How well do first-principles methods describe Li2CaSiO4 (I-42m)?

### Volume
| source | value | notes |
|---|---|---|
| MACE-MPA-0 (machine-learned potential) | 10.72 Å³/atom | calculated |
| r²SCANh | 10.15 Å³/atom | calculated |
| DFT-PBE | 10.6 Å³/atom | calculated |
| rigid-ion Morse (force field) | 10.45 Å³/atom | calculated |
| PET-MAD-S 1.6+D3(BJ) (machine-learned potential) | 10 Å³/atom | calculated |
| PET-MAD-S 1.6 (machine-learned potential) | 10.19 Å³/atom | calculated |
| RPBE | 10.97 Å³/atom | calculated |
| r²SCAN+U | 10.21 Å³/atom | calculated |
| DFT-HSE06 | 10.27 Å³/atom | calculated |
| HSEsol | 9.97 Å³/atom | calculated |
| DFT-PBEsol | 10.16 Å³/atom | calculated |
| BEEF-vdW | 10.73 Å³/atom | calculated |
| DFT-r2SCAN | 10.21 Å³/atom | calculated |
| PET-OMAD-S (machine-learned potential) | 10.16 Å³/atom | calculated |
| experiment | 10.33 Å³/atom | diffraction |

### Lattice constant a
| source | value | notes |
|---|---|---|
| DFT-PBEsol | 5.024 Å | calculated |
| DFT-r2SCAN | 5.032 Å | calculated |
| experiment | 5.047 Å | tetragonal I-42m |

### Lattice constant c
| source | value | notes |
|---|---|---|
| DFT-r2SCAN | 6.454 Å | calculated |
| DFT-PBEsol | 6.441 Å | calculated |
| experiment | 6.486 Å | tetragonal I-42m |